Relaxed structures from a DFT study of InGaZnO4 (R3m) with V on 11.1% of the Zn sites (1.4×10²¹ cm⁻³); crystal with Ga and Zn in separate layers, periodic array of neutral dopants, at the undoped r2SCAN lattice

They can include metastable forms, forms that only their symmetry keeps from distorting, and reference structures, such as a clean host or a free molecule. Many lattices were held, and may come from another functional.

A doped cell (9 Ga, 9 In, 36 O, 1 V and 8 Zn atoms, net moment 2 μB), relaxed in r2SCAN on the undoped crystal's lattice:
63
Lattice="-4.966 8.6013 0 9.932 0 0 4.966 -0.9557 -8.5883" pbc="T T T"
V 4.97 4.779 -8.462
O 3.343 3.834 -8.075
O 6.597 3.834 -8.076
O 4.969 6.662 -8.069
O 4.969 0.954 -8.039
O 8.286 0.952 -8.033
O 11.585 0.952 -8.033
O 9.937 3.811 -8.037
O 1.66 6.692 -8.032
O 8.279 6.691 -8.033
O 4.97 4.776 -6.263
Ga 4.97 0.953 -6.063
Ga 8.283 0.955 -6.058
Ga 11.588 0.954 -6.058
O 3.311 1.919 -6.11
O 6.628 1.92 -6.111
O 9.936 1.913 -6.069
Ga 9.936 3.819 -6.054
O 1.666 4.768 -6.113
O 8.274 4.768 -6.114
Ga 1.656 6.686 -6.055
Ga 8.284 6.686 -6.056
O 0.004 7.642 -6.08
O 3.32 7.638 -6.093
O 6.619 7.638 -6.093
Ga 3.3 3.811 -6.028
Ga 6.64 3.811 -6.027
Ga 4.969 6.705 -6.027
O 1.666 0.949 -4.113
O 8.273 0.949 -4.112
O 4.97 0.957 -4.117
O 0.005 3.849 -4.096
O 3.339 3.84 -4.109
O 6.602 3.839 -4.108
O -1.641 6.67 -4.098
O 1.649 6.671 -4.098
O 4.97 6.651 -4.107
In 3.318 1.907 -3.039
In 6.622 1.907 -3.038
In 9.936 1.908 -3.045
In 1.661 4.777 -3.009
In 4.971 4.773 -2.976
In 8.281 4.777 -3.009
In 0.004 7.644 -3.028
In 3.313 7.641 -3.034
In 6.627 7.641 -3.033
O 3.317 -0.004 -1.978
O 6.623 -0.005 -1.979
O 9.935 -0.005 -1.986
O 1.662 2.863 -1.982
O 4.97 2.853 -1.972
O 8.277 2.864 -1.982
O 3.309 5.737 -1.962
O 6.633 5.737 -1.962
O 0.005 5.736 -1.866
Zn 3.288 0.017 -0.021
Zn 6.651 0.016 -0.021
Zn 1.664 2.83 -0.019
Zn 8.274 2.83 -0.019
Zn 4.97 2.859 -0.011
Zn 3.345 5.747 -0.004
Zn 6.597 5.747 -0.003
Zn 4.97 8.599 -0.016

A doped cell at another concentration (4 Ga, 4 In, 16 O, 1 V and 3 Zn atoms, net moment 2.1 μB), relaxed in r2SCAN on the undoped crystal's lattice:
28
Lattice="-3.3106 5.7342 0 6.6213 0 0 0 -3.8228 -8.5883" pbc="T T T"
V 0.004 1.915 -8.467
O 3.315 -1.937 -8.074
O -1.625 0.973 -8.074
O 1.634 0.974 -8.073
O 0.005 -1.91 -8.04
O 0.004 1.914 -6.247
Ga 0.005 -1.91 -6.055
O 1.671 -0.947 -6.138
O 4.96 -0.947 -6.138
O 3.315 1.9 -6.138
Ga 3.315 -1.892 -6.016
Ga -1.665 0.95 -6.016
Ga 1.674 0.95 -6.016
O 1.654 0.961 -4.093
O 4.977 0.961 -4.093
O 0.005 3.818 -4.093
O 3.316 3.824 -4.117
In 1.656 -0.957 -3.007
In 4.975 -0.956 -3.007
In 0.005 1.914 -2.978
In 3.316 1.918 -3.008
O 0.005 -0.004 -1.96
O -1.656 2.872 -1.96
O 1.666 2.873 -1.96
O 3.316 0.002 -1.872
Zn 0.004 0.019 -0.009
Zn -1.635 2.861 -0.008
Zn 1.645 2.863 -0.008
